First-principles data

* Cu3Ni (P-6m2): RPBE volume 12.0 Å³ per atom
* MoNb2CN2 (P-6m2): MACE-MPA-0 (machine-learned potential) volume 10.9 Å³ per atom
* Sc3BSn (Pm-3m): LDA volume 18.8 Å³ per atom [lab value: volume = 19.10 Å³/atom (diffraction)]
* α-Sn (Fd-3m), at 4 GPa: PBEsol volume 32.3 Å³ per atom [lab value: Sn (Fd-3m) at ambient pressure: volume = 34.19 Å³/atom (diffraction)]
* Zn2CaSb2 (P-3m1), (0001)-plane biaxial strain: -0.5%: LDA volume 23.9 Å³ per atom [lab value: unstrained Zn2CaSb2 (P-3m1): volume = 25.50 Å³/atom (diffraction)]
* BN (F-43m), at 20 GPa: PET-OMAD-S (machine-learned potential) volume 5.6 Å³ per atom [lab value: BN (F-43m) at ambient pressure: volume = 5.91 Å³/atom (diffraction)]
* LaGeSi (P63/mmc): LDA volume 21.8 Å³ per atom
* Ni2LaB2C (I4/mmm): WC volume 11.4 Å³ per atom
* Li8Se3S (Pm-3m): PET-OMat-S (machine-learned potential) volume 17.4 Å³ per atom
* ZnO (F-43m), (111)-plane biaxial strain: +3%: PBE+D4+U volume 11.3 Å³ per atom [lab value: unstrained ZnO (P63mc): volume = 11.90 Å³/atom (298 K, diffraction)]
* rutile-type RhO2, at 3 GPa: MACE-MPA-0 (machine-learned potential) volume 10.8 Å³ per atom
* Cu2InAlO4 (R-3m): PET-OMat-S+D3(BJ) (machine-learned potential) volume 11.9 Å³ per atom